DFT results

| formula | symmetry | system | functional | atomic volume [Å³/atom] | experimental value |
|---|---|---|---|---|---|
| Ba2Hf2Se3Te3 | P-6m2 | - | MACE-MPA-0 (machine-learned potential) | 32 | - |
| rock salt YSe | Fm3̄m, cubic | - | PBEsol | 23 | volume = 23.19 Å³/atom (diffraction) |
| As1 Bi1 In3 P1 | Pm, monoclinic | ε_biax = +0.8% in the (001) plane | PBE | 32 | - |
| B2 Co1 Ni3 | C2, monoclinic | ε_biax = -3.6% in the (100) plane | MACE-MPA-0 (machine-learned potential) | 9 | - |